First-principles data

Task: estimate the DFT-PBEsol result for Hf$_{2}$N$_{2}$O(100) in C2/m, no. 12 (4.4 Å thick).
Answer: valence band maximum below the vacuum level 4.87 eV

Experimentally, Bi2Te3 (R-3m) has a volume of 33.87 Å³/atom (diffraction).
Q: What does PBE+D3(BJ) give for rhombohedral Bi2Te3 in R-3m?
A: The cell volume per atom is 33.6 Å3/atom.

Task: estimate the PBEsol+D3(BJ) result for a sheet of BiSbSeTe2 in P21/m (3 layers).
Answer: valence band maximum below the vacuum level 5.00 eV

Task: estimate the PBEsol+D3(BJ) result for Sn substituting for Al (site 1 of 5) in Ga2Al5As5Sb2 in Cm (1 in 15) (remark: doubtful: it includes the strain energy of another functional's geometry).
Answer: substitution energy 1.28 eV

Task: estimate the DFT-PBE result for LiMgPdHg in F-43m, no. 216.
Answer: lattice constant a 6.515 angstrom, crystallographic density D$_{x}$ 8.126 g/cm3, average nearest-neighbour interatomic distance 2.821 angstrom and separation of the closest pair of atoms 2.821 angstrom

Q: What does optB88-vdW give for CoNi$_{2}$Al$_{3}$ in P-3m1, no. 164?
A: The D(E) averaged from about 0.4 eV below to about 0.4 eV above E$_{F}$ is 0.584 states/eV per atom.

Task: estimate the DFT (LDA) result for substitutional Pt (site 2 of 2) in 4H hexagonal Ag (site fraction 1/36) (remark: doubtful: it includes the strain energy of another functional's geometry).
Answer: substitution energy 0.15 eV

Q: What does SevenNet-0+D3(BJ) (machine-learned potential) give for FeTeSe(100) in Pmn2$_{1}$, no. 31 (9.3 Å thick)?
A: The surface energy γ is 1.21 J/m^2.

Q: What does DFT-PBE give for the (100) surface of Hf2Mo2CN in Cmmm (3.5 Å film)?
A: The D(E) averaged from about 0.2 eV below to about 0.2 eV above E$_{F}$ is 0.836 states/eV per atom.

Q: What does DFT (r2SCAN) give for a neutral vacant Pt site in C1b MnPtSb (supercell of 24 atoms)?
A: The D(E) averaged from about 0.4 eV below to about 0.4 eV above E$_{F}$ is 0.329 states/eV per atom, the spin polarization near the Fermi level is 41.46 %, the total spin moment per cell is 33.18 μ_B and the max. atomic spin moment m$_{s}$ is 4.168 μ_B.

Task: estimate the r2SCAN+D4 result for a neutral Al vacancy (site 2 of 2) in dhcp Al in P63/mmc (48-atom cell, from the pure elements) (remark: doubtful).
Answer: defect formation enthalpy ΔH$_{f}$ 1.12 eV

Task: estimate the optB86b-vdW result for a neutral vacant C site (next to 6 Ti) in ZrTi$_{2}$C$_{3}$ in P-3m1, no. 164 (24-atom host supercell, chemical potentials taken from the elemental phases) (remark: doubtful: it includes the strain energy of another functional's geometry).
Answer: defect formation enthalpy ΔH$_{f}$ 1.16 eV